Compound & Symmetry & Case & Theory & Remark & Electron affinity [eV] & experiment \\
\hline
PbSnSe2 (lead tin selenide) & R-3m & (11-20)-oriented surface, 8.7 Å thick film & optB88-vdW & - & 3.80 & - \\
Ca2NH & P-3m1 & (10-10)-oriented surface, 6.0 Å thick film & LDA & - & 1.90 & - \\
Mg3STe2 & P3m1 & (11-20)-oriented surface, 4.4 Å thick film & PBEsol & - & 3.14 & - \\
alpha-GeTe & R3m & (11-20) surface, 12.5 Å film & revPBE & - & 3.81 & GeTe (R3m): electron affinity 4.2 eV (2e+20 carriers per cm³, from Al-Al2O3-GeTe junction, tunnelling) \\
ZnO & F-43m & (110) surface, 8.1 Å film & PBEsol & - & 4.78 & ZnO (P63mc): electron affinity 4.2 eV \\
SiC & P-6m2 & (11-20) surface, 10.8 Å film & PBE & - & 4.37 & SiC (4H, P63mc): electron affinity 3.7 eV (approximate) \\
ZrSiO4 & I4_1/amd & (110)-oriented surface, 9.4 Å thick film & RPBE & - & 3.48 & - \\
MgO & Fm-3m & (001) surface, 8.4 Å film & HSE06@PBE & - & 1.35 & MgO (Fm-3m): electron affinity 0.85 eV \\
ordered Cd0.5Zn0.5O & R3m & (11-20)-oriented surface, 6.9 Å thick film & HSE06 & - & 4.53 & - \\
ordered GaTe0.5S0.5 & - & freestanding sheet & WC & - & 3.72 & - \\
ordered ZnS0.5Se0.5 & P3m1 & (11-20)-oriented surface, 7.9 Å thick film & HSE06@PBE & - & 3.43 & - \\
In2GaSb3 (indium gallium antimonide) & P3m1 & (11-20)-oriented surface, 4.5 Å thick film & PBEsol & - & 3.82 & - \\
CuPt-ordered GaP0.5As0.5 & R3m & (11-20)-oriented surface, 6.0 Å thick film & PBE & - & 4.78 & - \\
SnBiSbTe4 & R3m & freestanding sheet, 1 ML & WC & - & 4.38 & - \\
rock-salt LiCl & Fm-3m & (110)-oriented surface, 5.4 Å thick film & LDA & - & 1.96 & - \\
ordered Mg0.5Zn0.5O & P3m1 & (11-20)-oriented surface, 8.2 Å thick film & HSE06@PBE & - & 3.44 & - \\
BiSbSe3 & R3m & freestanding sheet, 2 ML & HSE06+D3(BJ) & doubtful & 5.05 & - \\
1T-PtSe2 & P-3m1 & freestanding sheet, 1 ML & PBE+D3(BJ) & - & 4.29 & - \\
InSb3Se3Te3 & Pm & sheet, 1 layer & r2SCAN+rVV10 & doubtful & 4.83 & - \\
Li2HCl & R-3m & (11-20)-oriented surface, 15.0 Å thick film & PBEsol & - & 1.78 & - \\
gamma-Y2Si2O7 & P2_1/c & (010)-oriented surface, 5.4 Å thick film & rev-vdW-DF2 & - & 2.76 & - \\
SnO (tin oxide) & Pmn2_1 & freestanding sheet, 2 ML & HSE06@PBE & - & 2.96 & SnO (P4/nmm): electron affinity 3.8 eV (printed film about 4 nm thick, UPS) \\
Ge2SiN4 & P2_1/m & (010)-oriented surface, 6.1 Å thick film & PBEsol & - & 4.88 & - \\
WS2 (tungsten sulfide) & P6_3/mmc & freestanding sheet, 1 ML & PBE+D3(BJ) & - & 3.77 & WS2 (R3m): electron affinity 3.62 eV (film, 1 layer, inverse photoemission with UPS) \\